With r2SCAN+rVV10, we obtain for Os2ZrSi [Fm-3m] a cell volume per atom of 15 Å³ per atom. With DFT (r2SCAN), we obtain for BaSrScAlTe5 [Cmc21] a cell volume per atom of 34 Å³ per atom. Calculations on LaSbO3 [P21/c] with r2SCAN+rVV10 yield a cell volume per atom of 18 Å³ per atom. With r2SCAN+D4, we obtain for C2H6O2Se [P-1] a cell volume per atom of 10 Å³ per atom. With DFT (r2SCAN), we obtain for Sr4Ca5Al8 [P-6m2] a cell volume per atom of 29 Å³ per atom. Calculations on UOs2Be2 [I4/mmm] with DFT (r2SCAN) yield a cell volume per atom of 15 Å³ per atom. With DFT (r2SCAN), we obtain for Gd3Nb2N6 [I4/mmm] a cell volume per atom of 14 Å³ per atom. Calculations on arsenolite (As4O6) [Fd-3m] with HSE06+D3 yield a cell volume per atom of 16 Å³ per atom. Experiment gives it a volume of 16.97 Å³/atom (295 K, diffraction).